Computed values

PBEsol run on CsFe2Bi2 (I4/mmm) finished: density = 8.720 g/cm^3, average nearest-neighbor distance ⟨dNN⟩ = 2.807 angstrom, unit cell dimension a = 3.568 angstrom, c = 19.82 angstrom, average Bi-site bond length (4 nearest neighbors) = 2.709 angstrom
r2SCAN run on Al3Si5N9O (Pbcm, no. 57) (remark: without LO-TO splitting) finished: maximum zone-center phonon frequency (no LO-TO splitting) = 1279 cm⁻¹
HSE06 run on Pb2ScTaO6 (Pmm2, no. 25), at the lattice parameters of Pb2FeTaO6 finished: calculated minimum direct band gap = 3.774 eV
r2SCAN+SOC run on In2GaBN4 (I-42m) finished: calculated energy band gap = 0.87 eV
r2SCAN run on Hg3Be2S5 (R3m, no. 160), ε = -3% along [0001], all other strain components zero finished: direction-averaged hole mass mh (harmonic mean) = 0.321 m_e, energy relative to the unstrained structure = 10.09 meV per atom, tension-positive uniaxial stress = -5.135 GPa
r2SCAN run on HfNbF6 (Fm-3m, no. 225), +1% (111) biaxial strain, out-of-plane dimension fixed finished: average nearest-neighbor distance ⟨dNN⟩ = 2.035 angstrom, minimum first-shell distance around F = 2.019 angstrom, longest center-to-vertex distance in the F coordination polyhedron = 2.149 angstrom
PBEsol run on VRh (Pmma, no. 51) finished: V/N = 13.3 Å³/atom; vs measured: VRh (P4/mmm): volume = 13.58 Å³/atom (diffraction)
PBEsol run on MoRh3Al2 (P4/mmm) finished: V/N = 13.5 Å³/atom
LDA run on Zn3SSe2 (P3m1, no. 156) finished: direction-averaged hole mass mh (harmonic mean) = 0.319 m_e
MACE-MPA-0 (machine-learned potential) run on LiMgPdSn-type CrFeCoGe, (001) in-plane biaxial strain of -0.8% finished: V/N = 11.7 Å³/atom
SevenNet-l3i5 (machine-learned potential) run on Rb2CdPb (Cmcm) (remark: without LO-TO splitting) finished: maximum zone-center phonon frequency (no LO-TO splitting) = 135 cm⁻¹
HSEsol run on Y6Ir4AgAu (I4/mmm, no. 139), at the lattice parameters of Y6Cu4AgAu finished: density of electronic states g(E) within roughly 0.4 eV on either side of the Fermi level = 0.501 states/eV per atom
r2SCAN run on Ti2NbMo5 (P42/mmc) finished: V/N = 15.9 Å³/atom
r2SCAN run on Sc3Hf2TaCo6 (Cmmm), on the lattice of Sc3Hf2TaIr6 finished: net magnetization = 0.37 μ_B/atom
PET-OMat-S (machine-learned potential) run on Sc2FeVO6 (R3, no. 146), (0001) in-plane biaxial strain of -1.6% finished: energy relative to the unstrained structure = 6.361 meV per atom, average in-plane stress (tensile positive) = -5.567 GPa
r2SCAN+D4 run on LiSb3O4Br2 (Amm2, no. 38) finished: direction-averaged hole mass mh (harmonic mean) = 0.833 m_e